DFT results

| Compound | Space group | Case | Functional | Remark | Result | measured |
|---|---|---|---|---|---|---|
| BaCa2Sb2 | P-3m1, No. 164 | - | PET-OMAD-S (machine-learned potential) | without LO-TO splitting | ω_max(Γ) 184 cm-1 | - |
| Cs4Mg2Cd2AsP3 | Fmm2, No. 42 | - | DFT-r2SCAN | - | mean atomic volume 30 Å³/atom | - |
| BCl | P4_2/nmc, No. 137 | P = 1 GPa | HSE06+D3 | - | wavenumber of the lowest-lying optical phonon at the Brillouin zone centre (negative if imaginary) 41.85 cm-1 | - |
| ScMnRhPt | F-43m, No. 216 | - | DFT-HSE06 | - | wavenumber of the lowest-lying optical phonon at the Brillouin zone centre (negative if imaginary) 140.1 cm-1 | - |
| BaGa2Sb | P4mm | - | SCAN+rVV10 | - | formation energy per atom -0.5 eV atom⁻¹ | - |
| NaGaGeSe4 | I-4, No. 82 | - | DFT-HSE06 | - | formation energy per atom -0.7 eV atom⁻¹ | - |
| ZrGeO4 | I4_1/a, No. 88 | biaxially strained by -1.5% in the (001) plane | DFT-r2SCAN | - | elastic strain energy 7.235 meV atom⁻¹; direction-averaged in-plane stress σ_ip (positive for tension) -7.477 GPa | - |
| Ga3AlP2As2 | Pmm2, No. 25 | P = 1.5 GPa | DFT-r2SCAN | without LO-TO splitting | ω_max(Γ) 436 cm-1 | - |
| MgBeSbH | P3m1, No. 156 | - | MACE-MPA-0 (machine-learned potential) | - | shear modulus (VRH average) 20.30 GPa; E_VRH 54.17 GPa; elastic stiffness coefficient c11 97.18 GPa; elastic stiffness coefficient c12 59.51 GPa; elastic stiffness coefficient c13 31.21 GPa; elastic stiffness coefficient c33 70.05 GPa | - |
| HfAu | P4/nmm, No. 129 | - | DFT-HSE06 | - | DOS near E_F (about ±0.2 eV) 0.389 states/eV per atom; avg. Fermi velocity v_F 5.681 10⁵ m/s | - |
| VCu3 | I4/mmm, No. 139 | same cell size and shape as VNi3 | DFT-PBEsol | - | wavenumber of the lowest-lying optical phonon at the Brillouin zone centre (negative if imaginary) 216.1 cm-1 | - |
| Ag3CuAl4 | P4/mmm, No. 123 | - | optB86b-vdW+SOC | - | DOS near E_F (about ±0.2 eV) 0.369 states/eV per atom | - |
| In2Sc3P5 | C2/m, No. 12 | - | DFT-PBEsol | - | mean atomic volume 19 Å³/atom | - |
| NiCu3Al2 | Cmmm, No. 65 | - | DFT-HSE06 | - | formation energy per atom -0.3 eV atom⁻¹ | - |
| SnHgS2 | P3m1, No. 156 | +1.5% axial strain in the [11-20] direction | DFT-r2SCAN | - | mean atomic volume 28 Å³/atom | - |
| K2Li2SeTe | P4mm, No. 99 | - | DFT-HSE06 | - | m_e* 0.28 m0 | - |
| HfZr2Ru3 | P4/mmm, No. 123 | - | DFT (LDA) | doubtful: it includes the strain energy of another functional's geometry | formation energy per atom -0.7 eV atom⁻¹ | - |
| RbIrF6 | R-3m, No. 166 | same cell size and shape as KIrF6 | mTASK | - | largest atomic spin magnetic moment 1.431 μ_B | - |
| Pt4S3Se3Te2 | P3m1 | on the lattice of Hf4S3Se3Te2 | r2SCAN+rVV10 | doubtful: the gap is so narrow that the bands may be crossed or inverted | calculated band gap E_g 0.0 eV | - |
| VInAsF6 | P3, No. 143 | - | DFT-PBEsol | - | formation energy per atom -2.0 eV atom⁻¹ | - |
| MgY2Zn | P4/mmm, No. 123 | - | DFT-PBEsol | - | electrical resistivity at 300 K 86 μΩ·cm | - |
| HfSeH2 | Pmn2_1, No. 31 | -2% axial strain in the [100] direction | r2SCAN+SOC | - | calculated band gap E_g 0.4 eV | - |
| Na3ClF2 | P-3m1 | - | DFT-HSE06 | - | calculated band gap E_g 5.4 eV | - |
| MnNbPt2 | P4/mmm, No. 123 | - | DFT-HSE06 | without LO-TO splitting | ω_max(Γ) 232 cm-1 | - |
| ScTlSSe | P-6m2, No. 187 | - | DFT-HSE06 | - | calculated E_g (direct) 2.379 eV | - |
| NbNi6Si | P-6m2, No. 187 | - | DFT-PBEsol | - | DOS near E_F (about ±0.2 eV) 0.416 states/eV per atom; shear modulus (VRH average) 83.58 GPa; E_VRH 224.1 GPa; elastic stiffness coefficient c11 373.8 GPa; elastic stiffness coefficient c12 175.7 GPa; elastic stiffness coefficient c13 151.7 GPa | - |
| ZrSnSe2Te2 | C2/m, No. 12 | - | optB86b-vdW | - | DOS near E_F (about ±0.4 eV) 0.232 states/eV per atom | - |
| InAlMo2O8 | P-3m1, No. 164 | - | PET-OMAD-S (machine-learned potential) | - | mean atomic volume 16 Å³/atom | - |
| Hf3ZrSn2 | P-4m2 | -1% biaxial strain in the (001) plane | PET-OMat-S (machine-learned potential) | without LO-TO splitting | ω_max(Γ) 219 cm-1 | - |
| Rb2TeO3 | P321 | +0.75% biaxial strain in the (0001) plane | PET-OMAD-S (machine-learned potential) | - | mean atomic volume 23 Å³/atom | unstrained Rb2TeO3 (C2/m): volume 22.73 Å³/atom (diffraction) |
| Sn3SiO8 | Immm, No. 71 | - | HISS | - | calculated E_g (direct) 4.588 eV | - |
| MgHg3S2Te2 | Pm | -0.8% biaxial strain in the (001) plane | DFT-HSE06 | - | calculated band gap E_g 0.4 eV | - |